Calculated properties

Compound, Space group, System, experimental value, Method, Remark, Result
Mg3Ru2Ga3, P-62m, "Ni substituting for Ru, 1 in 6", -, r²SCAN+rVV10, -, mean density of states in a window of roughly ±0.4 eV centred on E_F 0.455 states/eV per atom
Ni9InSn2, P4/mmm, "neutral Vac_Sn defect, 48-atom supercell", -, SOGGA, -, mean density of states in a window of roughly ±0.4 eV centred on E_F 1.143 states/eV per atom; spin polarisation of the electronic states near the Fermi level -21.88 %; net spin magnetic moment per cell 6.273 μ_B; max. atomic spin moment m_s 0.342 μ_B
CuBiSe2, Pnma, "Te_Se defect (4-fold site), 1/16 substitution", -, LDA, doubtful: it includes the strain energy of another functional's geometry, substitution energy E_sub 0.34 eV
Pt2PdSi4, R-3m, -, -, r²SCAN+SOC, -, mean density of states in a window of roughly ±0.2 eV centred on E_F 0.300 states/eV per atom
Al2YBiO6, Cm, -, -, HSE, -, "volumetric mass density 6.418 g/cm^3; mean NN distance 1.946 Å; a 9.799 Å; length of lattice vector b 3.780 Å; c 6.338 Å; ∠(a, c) of the conventional cell 99.20 °"
Ag6Ni2RhAu3, Cmmm, -, -, PBEsol+DMFT, -, theoretical bandgap 0.00 eV
Rh3Ni, I4/mmm, -, -, r²SCAN, doubtful, B_0 256 GPa
laitakarite (Bi4Se3), R-3m, "Be substituting for Bi (3-fold site), 1 in 16", -, r²SCAN+rVV10, -, substitution energy E_sub 2.01 eV
ordered Mg0.25Zn0.75O, I4/mmm, "(100) surface plane, 8.5-Å-thick slab", "Mg0.25Zn0.75O (alloy, P63mc): band gap = 3.83 eV (film, optical absorption)", HSE, -, theoretical minimum vertical band gap 3.196 eV
BeNaAgSnSe4, I-4, -, -, r²SCAN, -, formation energy from the elements -0.63 eV atom⁻¹
LaScO3, P-6m2, "(11-20) surface plane, 17.8-Å-thick slab", bulk LaScO3 (Pnma): band gap = 6.0 eV (onset of optical conductivity), GGA-PBEsol, -, theoretical minimum vertical band gap 1.378 eV
MgCd2O3, Cmc21, "(100) surface, 15.8 Å film", -, sX-LDA, -, IP 6.71 eV
Na2TiTeO6, R-3, "(11-20) surface, 10.8 Å film", -, r²SCAN+D3(BJ)-ATM, -, IP 7.10 eV
Ru6NiAl7, R-3, "Ge substituting for Al (next to 1 Ni and 7 Ru), 1 in 14", -, r²SCAN, -, substitution energy E_sub 0.57 eV
SrCaPt6Ga4, P6/mmm, -, -, HSE, -, theoretical bandgap 0.00 eV
U2Pt2Sn, P4/mbm, -, -, rVV10, -, cell volume per atom 23.1 Å³/atom